Q: What does PBE give for an ultrathin sheet of CrSBr (chromium thiobromide)?
A: The maximum site-projected spin moment is 2.630 μB.

Q: What does vdW-DF-cx give for NbTaO₅ (Cmcm, #63)?
A: The electron band mass is 0.38 m₀.

Task: estimate the PBEsol result for an ultrathin sheet of PtSnSe₄ (+0.5% in-plane biaxial strain) (remark: without LO-TO splitting).
Answer: ω_max(Γ) 236 1/cm

Q: What does PBEsol give for HfTi3Si4 (Pm) (-4.5% uniaxial strain along [100], other dimensions held)?
A: The density of states N(E) averaged over approximately EF ± 0.2 eV is 0.260 states/eV per atom and the uniaxial normal stress (compression negative) is -16.62 GPa.

Task: estimate the PBEsol result for HgCuNaTe₂ (P4̄m2, #115).
Answer: frequency of the lowest Γ-point optical mode (negative values denote imaginary frequencies) 27.51 1/cm

Task: estimate the optB88-vdW result for PtPdTe2S2 (Pm).
Answer: density of states N(E) averaged over approximately EF ± 0.2 eV 0.215 states/eV per atom

Q: What does MACE-MPA-0+D3(BJ) (machine-learned potential) give for HfZrO4 (P-4m2)?
A: The enthalpy of formation is -3.66 eV per atom.

Q: What does MACE-MPA-0 (machine-learned potential) give for Al₆CuPt₂ (P3̄m1, #164) (4 GPa)?
A: The cell volume per atom is 16.4 Å3/atom.

Task: estimate the LDA result for Ag3Cu3Sn2 (Pm).
Answer: cell volume per atom 15.7 Å3/atom

Task: estimate the PBE result for TaSc₃O₇ (C222₁, #20) (biaxially strained by +0.8% in the (010) plane).
Answer: electron band mass 1.53 m₀

Task: estimate the GFN1-xTB (tight binding) result for ReMoW₂S₈ (P3m1, #156) (biaxially strained by -0.8% in the (0001) plane) (remark: doubtful: it relaxed to a cell whose proportions differ from the given one's by over 8%).
Answer: density of states N(E) averaged over approximately EF ± 0.4 eV 0.223 states/eV per atom, strain energy per atom 1.561 meV atom⁻¹ and average in-plane stress (σxx + σyy)/2 (tensile > 0) -1.726 GPa

Q: What does MACE-MPA-0 (machine-learned potential) give for HfWO5 (Pm)?
A: The cell volume per atom is 14.6 Å3/atom.

Task: estimate the LDA result for AlSb (aluminium antimonide) (biaxially strained by +3% in the (001) plane).
Answer: cell volume per atom 29.6 Å3/atom
Experiment gives unstrained AlSb (F-43m) a volume of 28.86 Å³/atom (diffraction).

Task: estimate the PBEsol result for Sn2GeC (P-4m2).
Answer: density of states N(E) averaged over approximately EF ± 0.2 eV 0.174 states/eV per atom, mean magnitude of the group velocity on the Fermi surface 3.695 10⁵ m/s, Hill shear modulus 39.13 GPa, Hill Young's modulus EH 100.7 GPa, elastic tensor component C11 126.3 GPa and elastic tensor component C12 52.53 GPa

Task: estimate the PBE result for AlB2-type niobium diboride (P6/mmm, #191).
Answer: density of states N(E) averaged over approximately EF ± 0.2 eV 0.341 states/eV per atom, mean magnitude of the group velocity on the Fermi surface 8.150 10⁵ m/s, free-carrier plasma energy averaged over all directions 8.381 eV, basal-plane Drude plasma energy ħω_p 8.296 eV, Drude ħω_p (c-axis component) 8.546 eV and (ρλ)_avg over directions 6.079 10⁻¹⁶ Ω m²

Q: What does r2SCAN give for VNbTa₂O₁₀ (Pm, #6) (biaxially strained by +1% in the (100) plane)?
A: The cell volume per atom is 13.6 Å3/atom.